Calculated properties

formula & space group & case & measured & theory & remark & result \\
\hline
silver indium tungstate & P2/c & - & AgInW2O8 (P2/c): band gap = 3.12 eV (nanostructure, UV-vis diffuse reflectance) & HSE06 & - & calculated least direct gap 3.93 eV; density 7.79 g/cm³; energy above competing phases 7 meV/atom \\
Mo7 O56 P16 Sc1 & P$\bar{1}$ & - & - & r²SCAN+U & - & density 3.35 g/cm³; energy above competing phases 4 meV/atom \\
AgGaS2 & Pna21 & (011) surface & - & r²SCAN & - & surface energy 0.47 J/m2 \\
Ho1 O6 Ra2 Sb1 & Fm$\bar{3}$m & - & - & r²SCAN & - & energy of the cheapest swap of two unlike atoms 2.95 eV \\
(110) B4 Ni5 Y2 surface & C2/m & spin polarisation off & - & r²SCAN & - & surface energy 1.81 J/m2 \\
Bi2 In2 Se5 & P3m1 & - & - & G₀W₀@r²SCAN (with r²SCAN's spin-orbit coupling added) & - & calculated least direct gap by G0W0 with spin-orbit coupling 0.43 eV; calculated excess of the least direct gap over the band gap by G0W0 with spin-orbit coupling 0.00 eV \\
Ca1 Mg1 O7 Si2 Sr1 & P2$_{1}$ & H$_{\mathrm{i}}$ defect & - & the study of a defect in DD-RSH-CAM (with r²SCAN+rVV10's lattice and size correction) & - & defect's acceptor level by DD-RSH-CAM, above the valence-band top 6.10 eV; defect's deepest level by DD-RSH-CAM, from the nearer band edge 2.64 eV; interstitial hydrogen's donor level below the conduction-band bottom, by DD-RSH-CAM 2.64 eV; formation energy of interstitial H⁺ at the valence-band top, from H2 gas, by DD-RSH-CAM -4.09 eV \\
Mn4Sb3Te & P-6m2 & (0001) surface & - & r²SCAN & - & surface energy 0.52 J/m2 \\
As1 La1 Ni1 O1 & P4/nmm & - & - & r²SCAN & - & formation energy -2.05 eV/atom \\
Sc2GeSe4 & Fd-3m & - & - & r²SCAN+rVV10 & - & formation energy -1.39 eV/atom \\
(110) P1 Zr3 surface & P4$_{2}$/n & - & - & RPBE & - & adsorption energy of H by RPBE -0.81 eV \\
B20 ruthenium monosilicide & - & Li$_{\mathrm{Ru}}$ defect & - & a hydrogen-like model (on r²SCAN's band mass) & a hydrogen-like estimate & defect's acceptor level by HSE06, above the valence-band top 0.01 eV; defect's deepest level by HSE06, from the nearer band edge 0.01 eV \\
Mn1 Os1 & Pmma & - & - & r²SCAN & - & calculated band gap 0.00 eV \\
Ga1 Ge1 In1 Y2 & Pmc2$_{1}$ & - & - & r²SCAN & - & volume 22.6 Å³/atom \\
(061) silver indium molybdate surface & C2 & - & - & r²SCAN & - & surface energy 0.48 J/m2 \\
Li24 Nb7 O32 P1 & R3m & - & - & HSE06 & - & magnetic moment 0.00 μB/atom \\
Ca1 Ge1 O4 Zn1 & Pnma & - & - & r²SCAN+U & - & volume 12.9 Å³/atom \\
Cd8 Pt1 Te32 Zn23 & P$\bar{4}$2m & - & - & r²SCAN+rVV10 & - & formation energy -0.48 eV/atom \\
Cu1 In31 Se16 Sn16 & P2 & - & - & r²SCAN+rVV10 & - & calculated band gap 0.09 eV \\
(20$\bar{1}$) Cu1 Ge3 Nd3 surface & C2/m & - & - & r²SCAN & - & work function 2.46 eV \\
(111) inverse perovskite La$_{3}$InN surface & - & - & - & r²SCAN & - & surface energy 1.05 J/m2 \\
F32 Mg1 Ni3 Y8 & C2/m & - & - & r²SCAN+U & the magnetic order is undecided & magnetic moment 0.05 μB/atom \\
K3I2Br & P-3m1 & (21-32) surface & - & r²SCAN & - & surface energy 0.18 J/m2 \\
As2 Ho2 Ni1 & P6$_{3}$/mmc & - & - & r²SCAN & - & volume 20.2 Å³/atom \\
Au15 Pt1 & P$\bar{6}$m2 & - & - & r²SCAN & - & magnetic moment 0.00 μB/atom \\
gallium(III) selenide & C2/c & - & Ga2Se3 (phase not stated): band gap = 2.0 eV; Ga2Se3 (α, sphalerite, F-43m): smallest direct gap = 2.1 eV & HSE06 & - & calculated least direct gap 2.25 eV; calculated band gap with spin-orbit coupling 2.20 eV \\
As1 Pd1 Tb1 & Pnma & H$_{\mathrm{i}}$ defect & - & r²SCAN & 4f moments left out & binding energy of one added H atom -0.57 eV; volume that one added H atom takes up 4.9 Å³; change of the cell's net moment with one H atom added 0.00 μB \\
S5 Sc4 Se1 & C2/m & Sc$_{\mathrm{i}}$ defect & - & a hydrogen-like model (on r²SCAN's band mass) & a hydrogen-like estimate & defect's donor level by HSE06, below the conduction-band bottom 0.02 eV; defect's deepest level by HSE06, from the nearer band edge 0.16 eV \\
N4 Ta1 Ti4 & I4/m & C$_{\mathrm{i}}$ defect & - & r²SCAN & - & binding energy of one added C atom 1.57 eV; volume that one added C atom takes up 3.2 Å³; change of the cell's net moment with one C atom added 0.00 μB \\
LiLaW2O8 & P-1 & - & - & HSE06 & - & magnetic moment 0.00 μB/atom \\
Cd1 K2 S4 Si1 & C2 & - & - & r²SCAN+rVV10 & - & density 2.82 g/cm³; energy above competing phases 29 meV/atom; cohesive energy 3.68 eV/atom \\
HfZrN2 & R-3m & interstitial Zn & - & r²SCAN & with one N atom pushed out of its site, with the framework broken & binding energy of one added Zn atom -7.80 eV \\